Calculated properties

r²SCAN run on MoN [P63/mmc], -0.5% uniaxial strain along [0001] finished: mean atomic volume = 10.0 Å³ per atom; vs expt.: unstrained MoN (P63mc): volume = 10.01 Å³/atom (diffraction)
DD-r2SCANH run on CuAu-ordered In0.5Ga0.5P [P-4m2, tetragonal], uniaxially strained by -0.5% along [001] finished: calculated minimum direct band gap = 1.826 eV; vs expt.: unstrained In0.5Ga0.5P (alloy, F-43m): band gap = 1.9 eV (298 K, direct, random alloy (disordered Ga/In))
GGA-PBEsol run on GaSc [Cmcm, orthorhombic] (remark: doubtful: two programs disagree under PBEsol) finished: DOS within ~0.2 eV of EF = 0.861 states/eV per atom, direction-averaged Drude plasma frequency = 3.703 eV, directionally averaged resistivity–mean free path product = 12.76 10⁻¹⁶ Ω m²
GGA-PBEsol run on InSc2Hf [P4/mmm] finished: ρ(300 K) = 39.0 μΩ-cm
DFT-LDA run on InAlPAs [Pmm2] finished: calculated minimum direct band gap = 0.848 eV
PET-OMat-S (machine-learned potential) run on ordered In0.5Ga0.5BN2 [I-42m, tetragonal], (110) plane strained biaxially by +1.6% finished: mean atomic volume = 9.6 Å³ per atom
HSE run on ordered CsKS0.5Se0.5 [R3m, rhombohedral] finished: calculated band gap = 2.75 eV
PET-MAD-S 1.6 (machine-learned potential) run on ordered Mg0.2Hg0.8S [I-4m2, tetragonal] finished: mean atomic volume = 25.4 Å³ per atom
MACE-MPA-0 (machine-learned potential) run on ZnTl2SnAs4 [I-42m] finished: elastic constant C44 = 21.95 GPa, polycrystalline Poisson's ratio ν (Hill average) = 0.354, longitudinal wave velocity of the polycrystalline aggregate = 3.352 km/s, transverse elastic wave velocity in the polycrystal = 1.591 km/s, Debye temperature ΘD from the average sound velocity = 174.1 K
r²SCAN run on In4AlAs3Sb2 [R3m] finished: cell length a = 4.383 Å, c lattice constant = 53.98 Å, ρ = 5.294 g/cm3, average nearest-neighbour interatomic distance = 2.655 Å, shortest As–X distance (X in the first shell) = 2.617 Å, maximum first-shell bond length around arsenic = 2.671 Å
r2SCAN+SOC run on In4ZnN4S [R3m, rhombohedral], (0001) plane strained biaxially by +1% finished: mean atomic volume = 16.5 Å³ per atom
PET-OMAD-S (machine-learned potential) run on PtTe3 [P4/mmm, tetragonal] finished: isotropic shear modulus μ (Hill approximation) = 24.64 GPa, Hill Young's modulus EH = 67.57 GPa, elastic constant C11 = 117.8 GPa, elastic constant C12 = 104.3 GPa, elastic constant C13 = 36.19 GPa, elastic constant C33 = 200.1 GPa